Computed values

ZrSnS2Se2 in Pm, V(Se)^{0} defect (next to 2 Sn and 1 Zr), 24-atom cell by PBE+D3(BJ) -> avg. 1NN radial relaxation around the defect (+ outward, − inward) 0.165 Å, greatest distance moved by any host atom 0.312 Å
PtPd2NiSi4 in Pm, V(Pt)^{0} defect (site 1 of 2), 32-atom cell, from the pure elements by vdW-DF2 (remark: doubtful: it includes the strain energy of another functional's geometry) -> formation enthalpy 0.63 eV
Ni4GeSi3 in Pm by PBEsol -> density of electronic states g(E) within roughly 0.4 eV on either side of the Fermi level 0.303 states/eV per atom
BaZn2Sn2, (100)-oriented film, about 7 Å thick by LDA+SOC -> workfunction 4.06 eV
ZrTiO4 in I-4m2, (100)-oriented surface, 5.9 Å film by HSE06 -> calculated direct gap E_g,dir 4.303 eV; vs lab value: bulk ZrTiO4 (alloy, Pbcn): band gap = 3.65 eV (diffuse reflectance at room temperature)
L10 CuNi, Pd(Ni) defect, 1 in 16 by PBEsol -> a-axis lattice constant 2.479 Å, c-axis length 3.558 Å, average bond length at the dopant site (12 nearest neighbors) 2.540 Å, volume change per atom 1.440 %
BiSbSTe2 in R3m, two-dimensional (2D) nanosheet, 3 layers by PBE+D4 (remark: doubtful) -> workfunction 5.82 eV
SiSSe, Bi(Se) defect in a sheet, 1 in 12 by PBE+D3(BJ) (remark: doubtful) -> workfunction 4.97 eV
Mg2TeSe in P-4m2 by PBE+D3(BJ) -> cell volume per atom 29.2 Å³/atom
GaAlSb2 in Pmc2_1, (010)-oriented surface, 22.7 Å film by HSE06@PBE -> E_vac − E_CBM 3.82 eV
TaTiSi2 in Cmmm by r2SCAN (remark: doubtful) -> Fermi velocity averaged over the Fermi surface 4.786 10⁵ m/s
LaYO3 in P2_1/m by SevenNet-0 (machine-learned potential) -> cell volume per atom 15.2 Å³/atom
TaW2Si6 in C2/m by PBEsol -> cell volume per atom 13.7 Å³/atom
ReCrO6 in P4/mmm by PBEsol (remark: doubtful) -> a-axis lattice constant 3.677 Å, c-axis length 7.331 Å, D_calc 5.600 g/cm³, average distance from each atom to its closest neighbor 1.835 Å, mean interatomic distance between chromium and its 6 nearest neighbouring atoms 1.838 Å
rhombohedral GeTe, Au(Ge) defect, under -1.5% of biaxial strain in the (0001) plane, 1 in 16 by PBEsol (remark: doubtful) -> substitution energy E_sub 0.36 eV
SiSn in I-4m2 by PBE+SOC -> density of electronic states g(E) within roughly 0.4 eV on either side of the Fermi level 0.132 states/eV per atom